Computed values

According to PBEsol, Zr substituting for W in WRh3 (P63/mmc) (1 in 6) (remark: doubtful: the average over energy may be far from the value at the Fermi level itself, and can even change the other way) has a density of states N(E) averaged over approximately EF ± 0.4 eV of 0.665 states/eV per atom.
According to r2SCAN, CHo2O2P2 (C2/m) has a density of states N(E) averaged over approximately EF ± 0.4 eV of 0.872 states/eV per atom, a spin polarization P close to the Fermi level of -94.62 % and a largest on-site spin moment of 3.868 Bohr magnetons.
At the r2SCAN level, AlCu2S3 (Cc) shows a density of states N(E) averaged over approximately EF ± 0.4 eV of 0.509 states/eV per atom.
According to r²SCAN+SOC, a neutral Ta-on-vanadium antisite in AlTaV (Imma) (36-atom cell) has a density of states N(E) averaged over approximately EF ± 0.4 eV of 0.739 states/eV per atom.
According to r2SCAN, Al3AsIn3N5 (Cm) has a density of states N(E) averaged over approximately EF ± 0.4 eV of 0.072 states/eV per atom.
At the HSE06 level, Mg substituting for Pd in B2 PdCu (Pm-3m) (25% Mg) shows a density of states N(E) averaged over approximately EF ± 0.4 eV of 0.233 states/eV per atom.
At the r2SCAN level, Co incorporated on the Pd sublattice in B2 MnPd (1 in 16) shows a density of states N(E) averaged over approximately EF ± 0.4 eV of 0.459 states/eV per atom, a spin polarization P close to the Fermi level of 1.67 %, a total magnetization of the cell of 0.788 Bohr magnetons and a largest on-site spin moment of 4.281 Bohr magnetons.
At the HSE06+D3(BJ) level, a neutral S vacancy (site 5 of 8) in TaWMo2S8 (Pm) (24-atom cell) shows a density of states N(E) averaged over approximately EF ± 0.4 eV of 0.195 states/eV per atom.
In experiments on LuFe2 (Fd-3m), the ordered moment is 1.7 μB (for Fe, by neutron diffraction). At the PBEsol level, LuFe2 (P63/mmc) shows a density of states N(E) averaged over approximately EF ± 0.4 eV of 1.020 states/eV per atom, a spin polarization P close to the Fermi level of -1.94 % and a largest on-site spin moment of 1.585 Bohr magnetons.
According to rMS-RPBEl, BaPd8Pt4 (C2/m) has a density of states N(E) averaged over approximately EF ± 0.4 eV of 1.193 states/eV per atom.
At the PBEsol level, a neutral Cd vacancy (4-fold site) in Cd2OS (Cmc2_1) (32-atom cell) shows a density of states N(E) averaged over approximately EF ± 0.4 eV of 0.443 states/eV per atom.
According to SCAN, Ga incorporated on the Si sublattice in Hf5Si3 (P6_3/mcm) (1 in 12) has a density of states N(E) averaged over approximately EF ± 0.4 eV of 0.451 states/eV per atom.
At the HSEsol level, a neutral Al vacancy (site 3 of 3) in Al6CaCu6 (C2/m) (26-atom cell) shows a density of states N(E) averaged over approximately EF ± 0.4 eV of 0.285 states/eV per atom.
According to r2SCAN, Bi2MnZr6 (P-62m) has a density of states N(E) averaged over approximately EF ± 0.4 eV of 0.725 states/eV per atom, a spin polarization P close to the Fermi level of 4.50 % and a largest on-site spin moment of 3.083 Bohr magnetons.
At the r2SCAN level, N incorporated on the C sublattice (site 5 of 7) in C7Nb3Ta2V2 (R3m) (14.3% N) shows a density of states N(E) averaged over approximately EF ± 0.4 eV of 0.444 states/eV per atom.
According to r²SCAN+SOC, Cu4InPd (F-43m) has a density of states N(E) averaged over approximately EF ± 0.4 eV of 0.345 states/eV per atom.
According to rVV10, Ga incorporated on the Ta sublattice in 2H-tantalum(IV) selenide (1 in 8) has a density of states N(E) averaged over approximately EF ± 0.4 eV of 0.651 states/eV per atom.
According to LDA, AgCuAl6 (Fm-3m) (remark: doubtful) has a density of states N(E) averaged over approximately EF ± 0.4 eV of 0.383 states/eV per atom.
According to r²SCAN+SOC, a neutral Cu vacancy (site 1 of 3) in PtPd4Cu3 (Pmma) (32-atom cell) has a density of states N(E) averaged over approximately EF ± 0.4 eV of 0.890 states/eV per atom.
At the r²SCAN+rVV10 level, the neutral Te self-interstitial in Hf6NiTe2 (P31m) (27-atom cell) shows a density of states N(E) averaged over approximately EF ± 0.4 eV of 0.671 states/eV per atom.
According to rev-vdW-DF2, a neutral Te-on-Sn antisite (next to 6 Te) in HfS2SnTe2 (P3m1) (36-atom cell) has a density of states N(E) averaged over approximately EF ± 0.4 eV of 0.312 states/eV per atom.
According to PBEsol, a neutral Ca vacancy (12-fold site) in Ca2Pd3Sb4 (I4/mmm) (36-atom cell) has a density of states N(E) averaged over approximately EF ± 0.4 eV of 0.462 states/eV per atom.
According to GFN1-xTB (tight binding), Sb incorporated on the Ti sublattice in Se4TiZr (P2/m) (1 in 4) has a density of states N(E) averaged over approximately EF ± 0.4 eV of 0.776 states/eV per atom.
According to HISS, Cd incorporated on the Sn sublattice (6-fold site) in Nb10Sn7 (P-31m) (1 in 14) has a density of states N(E) averaged over approximately EF ± 0.4 eV of 0.407 states/eV per atom.